DFT results

| formula | symmetry | case | theory | remark | result | lab value |
|---|---|---|---|---|---|---|
| Hg4ZnSeTe4 | #8 | - | Stillinger-Weber (force field) | - | wavenumber of the lowest-lying optical phonon at the Brillouin zone centre (negative if imaginary) 40.86 cm⁻¹ | - |
| CuNbO3 | #148 | - | CAM-B3LYP | - | calculated smallest valence-to-conduction band gap at the same k-point 5.216 eV; median optical transition energy 9.098 eV | CuNbO3 (C2/m): smallest direct gap = 2.09 eV (powder, diffuse reflectance) |
| Ba4SnBr10 | #87 | - | GLLB-SC | - | calculated smallest valence-to-conduction band gap at the same k-point 5.855 eV | - |
| Ta2NbSbO10 | #6 | +4.5% (010) biaxial strain | PBEsol | - | mean atomic volume 18 Å³ per atom | - |
| Fe2Pd2Ni3 | #12 | - | PET-OMat-S (machine-learned potential) | - | modulus of rigidity (Hill average) 90.50 GPa; E_VRH 224.8 GPa; νH 0.242; polycrystalline longitudinal sound velocity 5.183 km/s; transverse sound velocity vt of the polycrystalline aggregate 3.025 km/s; elastic Debye temperature θD 436.2 K | - |
| C2H8ClN5O | #2 | uniaxial strain ε = -1.5% along [001] | LDA | - | calculated smallest valence-to-conduction band gap at the same k-point 4.479 eV | - |
| Cd2Zn3Ga3 | #155 | - | HSE06 | - | calculated band gap 0.0 eV | - |
| CaRhO6Br | P312 | -2.4% biaxial strain in the (0001) plane | CHGNet 0.3.0 (machine-learned potential) | - | mean atomic volume 13 Å³ per atom | - |
| CoFe2Se4 | #12 | - | vdW-DF2 | doubtful | mean atomic volume 19 Å³ per atom | - |
| chalcopyrite-type CuPN2 | - | under biaxial strain of +2.4% in the (001) plane, other dimensions fixed | HSE06 | - | calculated smallest valence-to-conduction band gap at the same k-point 3.839 eV; median optical transition energy 9.800 eV; strain-induced change in total energy 13.71 meV per atom; average in-plane stress (tensile positive) 9.468 GPa | - |
| LaScRu2O6 | R3 | - | PBEsol | - | net magnetic moment μ 0.2 μB per atom | - |
| Y3P2 | #166 | - | LDA | - | electronic density of states near the Fermi level (within about 0.2 eV) 0.772 states/eV per atom | - |